Simulation summary

When LaZrN2 (R-3m, rhombohedral) is calculated with rev-vdW-DF2, the formation energy is -1.78 eV per atom.

When CuInS2 (I-42d) is measured, the formation enthalpy is -221.7 kJ/mol. When CuAu-type copper indium sulfide is calculated with HSE06, the formation energy is -0.63 eV per atom.

When Ba3HfTi2P6 (C2/m, monoclinic) is calculated with PET-MAD-S 1.6 (machine-learned potential), the formation energy is -1.20 eV per atom.

We ran r²SCAN on Fr2MnI4Cl2 (I4/mmm, tetragonal) and found that its formation energy is -1.39 eV per atom.

We ran LDA on BaPdAlGa (R3m, rhombohedral) (remark: doubtful: it includes the strain energy of another functional's geometry) and found that its formation energy is -0.54 eV per atom.

We ran PBEsol on aluminum niobate (AlNbO4) (P2/c, monoclinic) and found that its formation energy is -2.88 eV per atom.

When Hf2ZrSnSe8 (P3m1, trigonal) is calculated with r2SCAN+D3(BJ)-ATM, the formation energy is -1.28 eV per atom.

When BaSrAg2Ga2 (P-3m1) is calculated with HSE06, the formation energy is -0.30 eV per atom.

When Rb3YBr6 (R-3, rhombohedral) is calculated with HSE06, the formation energy is -2.07 eV per atom.

We ran LDA on Al4InP3Se3 (Pmm2, orthorhombic) (remark: doubtful: it includes the strain energy of another functional's geometry) and found that its formation energy is -0.64 eV per atom.

We ran optB88-vdW on Hf2CdN (Cmcm, orthorhombic) and found that its formation energy is -1.12 eV per atom.

When NiAlPSe (R3m, rhombohedral) is calculated with HSE06 (remark: doubtful: it relaxed to a cell whose proportions differ from the given one's by over 8%), the formation energy is -0.38 eV per atom.

We ran r²SCAN on Na2In2S3Se (C2) and found that its formation energy is -1.06 eV per atom.

We ran HSE06 on CaSnTe2 (P4/mmm) and found that its formation energy is -1.05 eV per atom.

When MgCdZn2Se3S (Cm, monoclinic) is calculated with MACE-MPA-0+D3(BJ) (machine-learned potential), the formation energy is -0.83 eV per atom.

When SnPb3Ge2Si2 (C2) is calculated with LAK (remark: doubtful: it includes the strain energy of another functional's geometry), the formation energy is 0.26 eV per atom.

We ran LDA on InAl2P2Bi (Cm, monoclinic) and found that its formation energy is -0.25 eV per atom.

We ran r²SCAN on CsPOBrCl3 (P1, triclinic) and found that its formation energy is -1.35 eV per atom.

When lanthanum copper oxytelluride (LaCuOTe) (P4/nmm, tetragonal) is calculated with r²SCAN, the formation energy is -2.08 eV per atom.

Experimentally, Y2O3 (C-type, Ia-3) has a formation enthalpy of -1878.2 kJ/mol (298 K). We ran BLYP on Y2O3 (P63/mmc) and found that its formation energy is -3.83 eV per atom.

When Pd2CuSn2 (P-3m1) is calculated with BEEF-vdW, the formation energy is -0.32 eV per atom.

When La2Pb2S3OCl2 (Pm, monoclinic) is calculated with HSE06, the formation energy is -1.87 eV per atom.

When Sr2PtSe (R-3m, rhombohedral) is calculated with PET-OMat-S+D3(BJ) (machine-learned potential), the formation energy is -1.29 eV per atom.

When Mg4AlGa3As4O4 (P1, triclinic) is calculated with PBEsol, the formation energy is -1.32 eV per atom.